Crystal; Space group; Case; Method; Remark; Result; experiment
GeSiC; Ima2; at 1.5 GPa; DFT (r2SCAN); -; volume 13 Å3/atom; -
ordered SrZr0.5Ti0.5O3; P4/mmm, #123; -; DFT (r2SCAN); -; ΔE_f -3.5 eV/atom; -
NaTl2TaSe4; I-42m, #121; -; PET-OMat-S (machine-learned potential); -; "elastic modulus C44 0.90 GPa; VRH Poisson's ratio 0.405; polycrystalline longitudinal elastic wave velocity v_l 2.009 km/s; aggregate shear-wave velocity V_S 0.804 km/s; Θ_D (elastic) 86.64 K"; -
MnCo2Ga3; P4/mmm, #123; -; DFT (PBEsol); -; "elastic modulus C13 153.6 GPa; elastic modulus C33 190.7 GPa; elastic modulus C44 120.1 GPa; maximum local spin moment 2.348 Bohr magnetons; VRH Poisson's ratio 0.305; polycrystalline longitudinal elastic wave velocity v_l 5.616 km/s"; -
ordered CaAlSi0.5Ge0.5O4F; C2, #5; -; MS1; -; volume 11 Å3/atom; -
NaCrTe2; P-3m1, #164; -; DFT (PBEsol); -; ΔE_f -0.5 eV/atom; -
HfNF; R-3m; -; r2SCAN+D3(BJ); -; volume 11 Å3/atom; -
PtSbSe; Pmn2_1, #31; -; MS-PBEl; -; ΔE_f -0.4 eV/atom; -
Hf2LiNi3Al2; P3m1, #156; -; MACE-MPA-0 (machine-learned potential); without LO-TO splitting; highest optical phonon frequency at Γ 483 cm-1; -
BaY2Se3; P-3m1, #164; P-3m1 ordering; r2SCAN+rVV10; doubtful: it includes the strain energy of another functional's geometry; ΔE_f -2.1 eV/atom; -
Ca3ScNP2; Immm, #71; -; hybrid DFT (HSE06); -; calculated E_gap 1.1 eV; -
LaPdSi2; Cmcm; -; PET-OMAD-S (machine-learned potential); -; bulk elastic modulus 105 GPa; -
Fe3CoPt2Ni2; Pmmm; +0.75% uniaxial strain along [100]; MACE-MPA-0 (machine-learned potential); -; "E(ε) − E(0) 0.348 meV/atom; uniaxial normal stress (compression negative) 1.165 GPa"; -
ordered Zr0.75Ti0.25O2; Pmm2, #25; -; hybrid DFT (HSE06); -; calculated E_gap 4.2 eV; -
Hf3PbO; Cmcm, #63; (010) plane strained biaxially by -2%; DFT (r2SCAN); -; "d_max from Hf to its first coordination shell 2.357 angstrom; relative change in the (010) interplanar spacing 2.255 %"; -
Sr2IrPt3Al4; P-4m2, #115; -; DFT (LDA); -; electronic density of states near the Fermi level (within about 0.2 eV) 0.434 states/eV per atom; -
HfW4Si3C8; P3m1, #156; (0001) plane strained biaxially by +3%; SevenNet-0 (machine-learned potential); doubtful: it relaxed to a cell whose proportions differ from the given one's by over 8%; volume 11 Å3/atom; -
Sr2PtAuAl12; I4/mmm, #139; -; PET-OMAD-S (machine-learned potential); -; "elastic modulus C44 44.80 GPa; VRH Poisson's ratio 0.272; polycrystalline longitudinal elastic wave velocity v_l 5.104 km/s; aggregate shear-wave velocity V_S 2.855 km/s; Θ_D (elastic) 348.5 K"; -
CePt2Al3; P6/mmm; -; hybrid DFT (HSE06); doubtful: it includes the strain energy of another functional's geometry; ΔE_f -1.1 eV/atom; -
Sr8InN4; R-3m, #166; -; BLYP; -; volume 32 Å3/atom; -
ScCu2Zn; Fm-3m; -; DFT (LDA); -; ΔE_f -0.3 eV/atom; -
rocksaline MgMoN2; -; -; DFT (PBEsol); -; conduction-band effective mass 0.60 mₑ; -
Pb4AgAuO6; Cmcm; at 20 GPa; PET-OMAD-S (machine-learned potential); -; volume 14 Å3/atom; -
ordered TaReS3.5Te0.5; P3m1, #156; -; r2SCAN+D3(BJ); -; ΔE_f -0.8 eV/atom; -
Au2HgSiS3Se; Cm, #8; -; DFT (PBEsol); -; calculated E_gap 0.2 eV; -
La2PdCuSi4; Amm2; -; MACE-MPA-0 (machine-learned potential); -; bulk elastic modulus 92 GPa; -
ordered Hf0.5Ti0.5S0.5Se1.5; Pm, #6; -; rev-vdW-DF2; -; volume 23 Å3/atom; -
Rb2K2MgBi2; R-3m, #166; at the lattice parameters of Rb2K2CdBi2; DFT (PBEsol); doubtful: the gap is so narrow that the bands may be inverted; conduction-band effective mass 0.14 mₑ; -
Nb3Au; Pm-3n; -0.75% uniaxial strain along [001]; DFT (PBEsol); -; volume 17 Å3/atom; unstrained Nb3Au (Pm-3n): volume = 17.73 Å³/atom (diffraction)
C6H4ClNO; P2_1, #4; (100) plane strained biaxially by +2%; r2SCAN+D4; doubtful; hole conductivity effective mass (directional harmonic mean) 3.681 mₑ; -
La3IrNi2Pb3; P-62m; -1.5% biaxial strain in the (0001) plane; DFT (PBEsol); -; "electronic density of states near the Fermi level (within about 0.2 eV) 0.500 states/eV per atom; E(ε) − E(0) 4.114 meV/atom; average in-plane stress (σ_xx + σ_yy)/2 (tensile > 0) -1.953 GPa"; -
CaFeSb2; P4/nmm, #129; pressure: 2 GPa; DFT (PBEsol); -; ΔV/V_0 -3.541 %; -